crystal; symmetry; case; functional; remark; result; observed
monoclinic ordered Ta₀.₆Nb₀.₄C; No. 12; neutral C vacancy (site 1 of 3), supercell size: 30 atoms, reference: pure elements; DFT (r2SCAN); doubtful: it includes the strain energy of another functional's geometry; formation enthalpy 0.45 eV; -
cubic PdTe₂(001) surface; No. 205; film 6.8 angstroms in thickness; DFT-PBE; -; calculated band gap Eg 0.20 eV; bulk PdTe2 (P-3m1): band gap 0 eV (a metal, no gap)
cubic CdSr₃F₈; No. 221; Ca dopant on a Cd site, 1/4 substitution; PET-OMat-S (machine-learned potential); -; substitutional energy -5.28 eV; -
triclinic ScLuGeSiO₇; No. 1; -; DFT-PBEsol; -; volume 12.4 Å3/atom; -